| crystal | space group | theory | result | lab value |
|---|---|---|---|---|
| Fe4 O5 | Cmcm, No. 63 | r2SCANh | a-axis lattice constant 2.847 Å; unit-cell edge length b 9.824 Å; cell length c 12.553 Å | a = 2.896, b = 9.822, c = 12.581 Å (diffraction, on the paper's own axes) |
| beta-Ti3Au | - | GGA-PBE | a-axis lattice constant 5.108 Å | a = 5.1 Å (cP8) |